formula & symmetry & theory & result & measured \\
\hline
orthorhombic HgCuRbF6 & Imma & r2SCAN & mean atomic volume 15.4 A^3/atom & - \\
hexagonal Co5Gd & P6/mmm & PBE & net spin moment 0.01 μB/atom & saturation moment per atom 0.2667 μB (low-temperature magnetization) \\
orthorhombic Be2ZnN2 & Amm2 & HSE06 & theoretical band gap 3.48 eV & - \\
hexagonal Au3MgRb & P6_3/mmc & the learned potential PET-MAD, at its own relaxed structure and not DFT's & MLIP-relaxed volume 24.80 A^3/atom; formation energy (MLIP relaxation, no DFT) -0.294 eV atom⁻¹; ML-potential energy above competing phases at the potential's own optimised structure 145 meV/atom & - \\
hexagonal Ba6AsN3 & P6_3/m & r2SCAN & mean atomic volume 33.3 A^3/atom & - \\
monoclinic AgAsP2S6 & P2_1 & r2SCAN & net spin moment 0.00 μB/atom & - \\
trigonal BiTeI & P3m1 & HSE06 & theoretical band gap 1.63 eV & band gap 0.36 eV (trigonal polar layered, optical spectroscopy) \\
trigonal EuLi2SiO4 & P3_121 & r2SCAN & density 4.77 g/cm^3; formation energy ΔEcp relative to the most competing phases -16 meV/atom; E_coh 5.53 eV atom⁻¹ & - \\